Computed values

Calculations on TiNbSi2 in #166 with DFT (PBEsol) yield a lowest zone-center optical phonon frequency (negative if imaginary) of 195.6 cm^-1. With GW (G0W0 from PBE), we obtain for Y2SSe2 in #187 (+1% biaxial strain parallel to (0001)) a calculated energy gap of 2.1 eV. Calculations on KScTi2O6 in Amm2 (at 10 GPa) with DFT (r2SCAN) yield a cell volume per atom of 11 A^3/atom. With PET-OMat-S (machine-learned potential), we obtain for LaAu3SiAl in #10 (remark: without LO-TO splitting) an ω_max(Γ) of 327 cm^-1. With DFT (PBE), we obtain for FePtAuNi in #47 (remark: not the ground state) a calculated energy gap of 0.0 eV. With DFT (PBE), we obtain for an atomically thin sheet of thallium(I) iodide (biaxially strained in plane by +2%) a directional harmonic mean hole mass ⟨1/m_h*⟩⁻¹ of 0.404 m₀, an E(ε) − E(0) of 3.773 meV atom⁻¹ and a mean in-plane stress (σ_xx + σ_yy)/2 (negative in compression) of 0.455 N/m. With DFT (PBEsol), we obtain for TiNbN2 in #141 a density of states N(E) averaged over approximately E_F ± 0.2 eV of 0.452 states/eV per atom. Calculations on RuCoNi2Si8 in #160 (external pressure of 4 GPa) with DFT (r2SCAN) yield a density of states N(E) averaged over approximately E_F ± 0.4 eV of 0.234 states/eV per atom. Calculations on MoRhCo2 in #156 with DFT (PBEsol) yield a cell volume per atom of 13 A^3/atom. With DFT (PBEsol), we obtain for Hg2P3Cl in C2/c (+0.8% uniaxial strain along [100]) an E(ε) − E(0) of 0.191 meV atom⁻¹ and a σ_uniaxial (tensile > 0) of 0.369 GPa. With DFT (PBE), we obtain for NbV4Pd4P4 in #87 an a-axis length of 10.34 Å and a unit-cell edge length c of 3.456 Å. With DFT (r2SCAN), we obtain for MgZnO2 in #160 (+1.2% biaxial strain parallel to (0001)) an E(ε) − E(0) of 2.794 meV atom⁻¹ and an average in-plane stress (σ_xx + σ_yy)/2 (tensile > 0) of 3.125 GPa. With DFT (PBE), we obtain for PbSnBi2 in P3m1 (+1.5% biaxial strain in the (0001) plane) an a-axis length of 5.137 Å, a unit-cell edge length c of 6.909 Å, a mass density of 7.825 g/cm3, an avg. NN distance r_NN of 3.172 Å, a smallest first-neighbour distance of tin of 3.176 Å and a strain perpendicular to the (0001) plane of -1.018 %. Calculations on Ge9Si7 in P3m1 (+0.5% biaxial strain in the (10-10) plane) with MACE-MPA-0 (machine-learned potential) yield a cell volume per atom of 22 A^3/atom. Calculations on MgZnSe2 in #160 (-0.75% biaxial strain parallel to (0001)) with DFT-LDA yield an E(ε) − E(0) of 0.979 meV atom⁻¹ and an average in-plane stress (σ_xx + σ_yy)/2 (tensile > 0) of -0.834 GPa. With DFT (PBEsol), we obtain for Na2CdGeO4 in #25 a lowest zone-center optical phonon frequency (negative if imaginary) of -292.7 cm^-1. Calculations on AlGaBi2 in #123 with DFT (PBE) yield a density of states N(E) averaged over approximately E_F ± 0.2 eV of 0.560 states/eV per atom. With PET-OMat-S (machine-learned potential), we obtain for Co4HfZrSi4 in Cmmm a polycrystalline shear modulus in the Voigt-Reuss-Hill approximation of 98.55 GPa, a modulus of elasticity (Hill average) of 249.9 GPa, a Poisson's ratio (Voigt–Reuss–Hill average) of 0.268, a longitudinal wave velocity of the polycrystalline aggregate of 6.388 km s⁻¹, a transverse elastic wave velocity in the polycrystal of 3.596 km s⁻¹ and a Debye characteristic temperature from elastic data of 500.7 K. Calculations on SrTiO2Se in Pmm2 with SevenNet-0 (machine-learned potential) (remark: doubtful: it relaxed to a cell whose proportions differ from the given one's by over 8%) yield a cell volume per atom of 18 A^3/atom. With PET-MAD-S 1.6 (machine-learned potential), we obtain for rutile TiO2 in P42/mnm (-3% biaxial strain in the (100) plane) an E(ε) − E(0) of 18.84 meV atom⁻¹ and an average in-plane stress (σ_xx + σ_yy)/2 (tensile > 0) of -9.944 GPa. With r2SCAN+D3(BJ), we obtain for H4CaMgO4 in #12 a lowest zone-center optical phonon frequency (negative if imaginary) of -317.0 cm^-1. With DFT (PBE), we obtain for In2Ga2SeTe3 in Fmm2 a ΔH_f of -0.3 eV/atom. With PET-OMat-S (machine-learned potential), we obtain for TaRhCo2 in #123 (+0.75% biaxial strain parallel to (100)) a lowest zone-center optical phonon frequency (negative if imaginary) of 130.1 cm^-1. With DFT (PBE), we obtain for ScInN2 in #164 a directional harmonic mean hole mass ⟨1/m_h*⟩⁻¹ of 0.425 m₀, a polycrystalline shear modulus in the Voigt-Reuss-Hill approximation of 114.1 GPa, a modulus of elasticity (Hill average) of 282.4 GPa, a C11 of 353.2 GPa and a C12 of 100.9 GPa. With DFT (r2SCAN), we obtain for Cd2SnGeAs4 in #5 an a-axis length of 8.575 Å, a lattice constant b of 11.68 Å, a unit-cell edge length c of 6.064 Å, a mass density of 5.535 g/cm3 and an avg. NN distance r_NN of 2.523 Å. Calculations on TiRuIr2O8 in Pmmm (-1% biaxial strain in the (001) plane) with DFT (PBE) yield a density of states N(E) averaged over approximately E_F ± 0.4 eV of 0.517 states/eV per atom, an E(ε) − E(0) of 4.306 meV atom⁻¹ and an average in-plane stress (σ_xx + σ_yy)/2 (tensile > 0) of -6.473 GPa. In experiments on unstrained MoP (P-6m2), the volume is 14.35 Å³/atom (diffraction). Calculations on hexagonal molybdenum phosphide (-1.6% biaxial strain parallel to (0001)) with PET-MAD-S 1.6 (machine-learned potential) yield a cell volume per atom of 14 A^3/atom. Calculations on MgSnS2 in #99 with DFT (r2SCAN) (remark: doubtful: it includes the strain energy of another functional's geometry) yield a ΔH_f of -0.8 eV/atom. In experiments on P2O3 (P21/m), the volume is 16.60 Å³/atom (diffraction). Calculations on phosphorus trioxide in #56 with PET-OMAD-S+D3(BJ) (machine-learned potential) yield a cell volume per atom of 13 A^3/atom. Calculations on hexagonal close-packed platinum with DFT (PBEsol) yield a lowest zone-center optical phonon frequency (negative if imaginary) of 22.23 cm^-1. Calculations on VWC in Pmn21 (+1.6% uniaxial strain along [100], other dimensions held) with DFT (r2SCAN) yield a density of states N(E) averaged over approximately E_F ± 0.2 eV of 0.517 states/eV per atom. Measurements on BAs (F-43m) find a volume of 13.63 Å³/atom (diffraction). With DFT (PBEsol), we obtain for NaCl-type boron arsenide a cell volume per atom of 12 A^3/atom.